Calculations on calcium chloride in Fm-3m with PBEsol yield an energy of formation of -2.42 eV per atom. Experimentally, CaCl2 (Pnnm) has a formation enthalpy of -2.749 eV/atom (298 K, experimental value from the JANAF tables).

Calculations on an ultrathin sheet of indium monosulfide (two layers, turned 180°, S over S) with PBE+D3(BJ) yield an ionization potential of 6.20 eV.

With PET-MAD-S 1.6 (machine-learned potential), we obtain for BInP2 in P-4m2 an elastic constant C44 of 72.60 GPa, a highest zone-centre vibration of the computed cell of 660.3 cm⁻¹, a Poisson's ratio (Hill average) of 0.260, a Vickers hardness (empirical estimate) of 8.788 GPa, a longitudinal speed of sound in a polycrystal of 6.407 km/s and a transverse speed of sound in a polycrystal of 3.648 km/s.

Calculations on Sn4TeSSe2 in P4/mmm (1 + 1 superlattice) with PBE yield an energy of formation of -0.36 eV per atom.

Calculations on an ultrathin sheet of In2SeS (two layers, parallel, Se over a hollow) with LDA (remark: doubtful) yield an ionization potential of 6.22 eV.

Calculations on paraelectric LN in R-3c with PW91 (remark: doubtful: it includes the strain energy of another functional's geometry) yield an energy of formation of -2.54 eV per atom. Experimentally, LiNbO3 (hexagonal, R3c) has a formation enthalpy of -1365.2 kJ/mol (298 K).

With r2SCAN+rVV10, we obtain for germanium diselenide in P-3m1 (remark: doubtful) a density of states within about 0.4 eV of the Fermi level of 0.216 states/eV per atom.

With revPBE, we obtain for SnGeSeS in Pm (4 + 4 superlattice) a hole mass (harmonic mean over directions) of 0.752 m_e.

Calculations on an ultrathin sheet of germanium carbide (two layers, parallel, C over Ge) with rev-vdW-DF2 (remark: doubtful) yield an ionization potential of 4.73 eV.

Calculations on an ultrathin sheet of AlInO3 (two layers, turned 180°, O over Al) with PBE+D3(BJ) yield a binding energy of the two layers of 0.409 J/m².

Calculations on an ultrathin sheet of platinum diselenide (two layers, turned 180°, Se over a deeper Se) with PBE+D3(BJ) (remark: doubtful) yield an electron affinity of 4.48 eV.

With r2SCAN+D4, we obtain for a sheet of MgCl2 (two layers, parallel, Cl over Cl) an ionization potential of 8.63 eV.